Calculated properties

Q: What does LDA give for NiSi (Pmmn)?
A: The mean density of states in a window of roughly ±0.2 eV centred on EF is 0.263 states/eV per atom and the mean magnitude of the group velocity on the Fermi surface is 5.959 10⁵ m/s.

In the lab, Pb2SO5 (C2/m) shows a volume of 15.39 Å³/atom (diffraction).
Q: What does PW91 give for lanarkite (Pb2SO5)?
A: The volume is 16.5 Å³/atom.